First-principles data

Crystal & Space group & Case & Functional & Remark & Result & measured \\
\hline
WC-type NTa & - & biaxially strained by -3% in the (0001) plane & SCAN & - & density of electronic states g(E) within roughly 0.2 eV on either side of the Fermi level 0.028 states/eV per atom; elastic strain energy 53.94 meV atom⁻¹; avg. in-plane stress (+ = tension) -28.09 GPa & - \\
CrH$_{2}$ & Fm$\bar{3}$m & - & r2SCAN meta-GGA & not the ground state & density of electronic states g(E) within roughly 0.2 eV on either side of the Fermi level 0.286 states/eV per atom; Fermi-surface average of v$_{F}$ 4.607 10⁵ m/s; spin polarisation near the Fermi level 24.19 %; largest atomic spin magnetic moment 3.259 μB & - \\
CoNiSn$_{2}$ & Pmma & - & DFT (PBEsol) & - & density of electronic states g(E) within roughly 0.2 eV on either side of the Fermi level 0.797 states/eV per atom; spin polarisation near the Fermi level -32.68 %; largest atomic spin magnetic moment 0.474 μB & - \\
CoAgAl2 & P4/mmm & +2% uniaxial strain along [001], other dimensions held & DFT-LDA & - & density of electronic states g(E) within roughly 0.2 eV on either side of the Fermi level 0.470 states/eV per atom; Fermi-surface average of v$_{F}$ 4.616 10⁵ m/s; spin polarisation near the Fermi level -1.66 %; largest atomic spin magnetic moment 0.338 μB & - \\
H$_{2}$MgNi & P4/mmm & biaxially strained by +2% in the (001) plane & DFT (PBEsol) & - & density of electronic states g(E) within roughly 0.2 eV on either side of the Fermi level 0.176 states/eV per atom; Fermi-surface average of v$_{F}$ 7.814 10⁵ m/s & - \\
BCoNi & Fmmm & - & DFT-LDA & - & density of electronic states g(E) within roughly 0.2 eV on either side of the Fermi level 0.822 states/eV per atom; spin polarisation near the Fermi level -2.19 %; largest atomic spin magnetic moment 0.350 μB & - \\
Ru & - & biaxially strained by +3% in the (10$\bar{1}$0) plane & DFT (PBE) & - & density of electronic states g(E) within roughly 0.2 eV on either side of the Fermi level 0.898 states/eV per atom; Fermi-surface average of v$_{F}$ 6.177 10⁵ m/s; elastic strain energy 45.72 meV atom⁻¹; avg. in-plane stress (+ = tension) 17.22 GPa & - \\
Cu$_{2}$NiPbS$_{4}$ & I$\bar{4}$ & ε_[001] = +0.8%, uniaxial & revTPSS & - & density of electronic states g(E) within roughly 0.2 eV on either side of the Fermi level 0.651 states/eV per atom & - \\
Co2HfV2 & I4/mmm & - & DFT (PBE) & - & density of electronic states g(E) within roughly 0.2 eV on either side of the Fermi level 0.784 states/eV per atom & - \\
MnOsTi$_{2}$ & Fm$\bar{3}$m & - & SCAN & - & density of electronic states g(E) within roughly 0.2 eV on either side of the Fermi level 0.531 states/eV per atom; Fermi-surface average of v$_{F}$ 4.969 10⁵ m/s; spin polarisation near the Fermi level -55.12 %; largest atomic spin magnetic moment 0.975 μB & - \\
SbGe2BiSe5 & P3m1 & - & rev-vdW-DF2 & - & density of electronic states g(E) within roughly 0.2 eV on either side of the Fermi level 0.126 states/eV per atom & - \\
HfSrTe$_{6}$ & - & nanosheet, isotropic in-plane strain of +2% & BLYP & - & density of electronic states g(E) within roughly 0.2 eV on either side of the Fermi level 0.552 states/eV per atom; elastic strain energy 8.274 meV atom⁻¹; mean in-plane stress (σ$_{xx}$ + σ$_{yy}$)/2 (negative in compression) 2.237 N/m & - \\
ZrSeTe & - & sheet, on the lattice of TiSeTe & DFT (PBEsol) & - & density of electronic states g(E) within roughly 0.2 eV on either side of the Fermi level 0.397 states/eV per atom & - \\
CNNbTa & Pm & biaxially strained by +1% in the (001) plane & r2SCAN meta-GGA & - & density of electronic states g(E) within roughly 0.2 eV on either side of the Fermi level 0.529 states/eV per atom & - \\
Ag$_{2}$AlCu & P$\bar{6}$m2 & P = 4 GPa & DFT-LDA & - & density of electronic states g(E) within roughly 0.2 eV on either side of the Fermi level 0.195 states/eV per atom & - \\
CoIrSi$_{4}$ & P4/mmm & - & DFT (PBE) & - & density of electronic states g(E) within roughly 0.2 eV on either side of the Fermi level 0.352 states/eV per atom & - \\
Zr2Si3C3Sn2 & P3m1 & - & DFT-LDA & - & density of electronic states g(E) within roughly 0.2 eV on either side of the Fermi level 0.528 states/eV per atom & - \\
La2CuAl & P4/mmm & -1.5% uniaxial strain along [001] & vdW-DF-cx & - & density of electronic states g(E) within roughly 0.2 eV on either side of the Fermi level 0.884 states/eV per atom; Fermi-surface average of v$_{F}$ 3.203 10⁵ m/s; elastic strain energy 0.824 meV atom⁻¹; applied uniaxial stress (σ > 0 for tension) -0.633 GPa & - \\
NbZr2O6 & P-3m1 & +3.6% biaxial strain in the (0001) plane, other dimensions held & r2SCAN meta-GGA & doubtful: the average over energy may be far from the value at the Fermi level itself, and can even change the other way & density of electronic states g(E) within roughly 0.2 eV on either side of the Fermi level 0.755 states/eV per atom & - \\
δ2-MoN & - & - & revPBE & - & density of electronic states g(E) within roughly 0.2 eV on either side of the Fermi level 0.467 states/eV per atom; Fermi-surface average of v$_{F}$ 6.951 10⁵ m/s & - \\
TaNbC2 & P-6m2 & +1.6% biaxial strain in the (0001) plane & DFT (PBEsol) & - & density of electronic states g(E) within roughly 0.2 eV on either side of the Fermi level 0.430 states/eV per atom; Fermi-surface average of v$_{F}$ 6.346 10⁵ m/s; elastic strain energy 11.62 meV atom⁻¹; avg. in-plane stress (+ = tension) 8.666 GPa & - \\
AsIInSc & P$\bar{6}$m2 & - & vdW-DF-cx & - & density of electronic states g(E) within roughly 0.2 eV on either side of the Fermi level 0.378 states/eV per atom & - \\
MoSnTe$_{4}$ & P2/m & - & SCAN & - & density of electronic states g(E) within roughly 0.2 eV on either side of the Fermi level 0.611 states/eV per atom & - \\
In3NTe3 & P-62m & on the lattice of Sc3NTe3 & DFT (PBE) & - & density of electronic states g(E) within roughly 0.2 eV on either side of the Fermi level 0.516 states/eV per atom & - \\
BiRuO3 & R3c & - & DFT (PBE) & - & density of electronic states g(E) within roughly 0.2 eV on either side of the Fermi level 0.694 states/eV per atom & - \\
Ag$_{3}$Cu$_{2}$NiSn$_{2}$ & Amm2 & - & DFT (PBEsol) & - & density of electronic states g(E) within roughly 0.2 eV on either side of the Fermi level 0.413 states/eV per atom & - \\
TiPtSi2 & Pmn21 & - & DFT (PBEsol) & - & density of electronic states g(E) within roughly 0.2 eV on either side of the Fermi level 0.352 states/eV per atom & - \\
AlAsBSb & Pmm2 & - & DFT (PBE) & - & density of electronic states g(E) within roughly 0.2 eV on either side of the Fermi level 0.064 states/eV per atom & - \\
PdSi$_{4}$Ti$_{2}$Zr & Pm & biaxially strained by +1.5% in the (010) plane, cell otherwise fixed & DFT (PBEsol) & - & density of electronic states g(E) within roughly 0.2 eV on either side of the Fermi level 0.664 states/eV per atom; elastic strain energy 6.729 meV atom⁻¹; avg. in-plane stress (+ = tension) 4.524 GPa & - \\
GeIr$_{2}$Si$_{2}$ & I4/mmm & biaxially strained by +0.75% in the (001) plane & r2SCAN meta-GGA & - & density of electronic states g(E) within roughly 0.2 eV on either side of the Fermi level 0.369 states/eV per atom; elastic strain energy 1.923 meV atom⁻¹; avg. in-plane stress (+ = tension) 2.419 GPa & - \\
ordered Ga$_{0.125}$Al$_{0.875}$ & Cmmm & ε_[010] = -2%, uniaxial & DFT (PBEsol) & - & density of electronic states g(E) within roughly 0.2 eV on either side of the Fermi level 0.414 states/eV per atom & - \\
Na & Im$\bar{3}$m & - & PBEsol+SOC & - & density of electronic states g(E) within roughly 0.2 eV on either side of the Fermi level 0.452 states/eV per atom; Fermi-surface average of v$_{F}$ 10.74 10⁵ m/s; polycrystalline shear modulus in the Voigt-Reuss-Hill approximation 2.77 GPa; Young's modulus (Voigt–Reuss–Hill average) 7.45 GPa; elastic stiffness constant C$_{11}$ 8.89 GPa; elastic stiffness constant C$_{12}$ 7.52 GPa & shear modulus 1.7 GPa (295 K, acoustic), Young's modulus 6.8 GPa (bcc), C11 7.69 GPa (bcc, single crystal, 299 K), C12 6.1 GPa (single crystal, 300 K) \\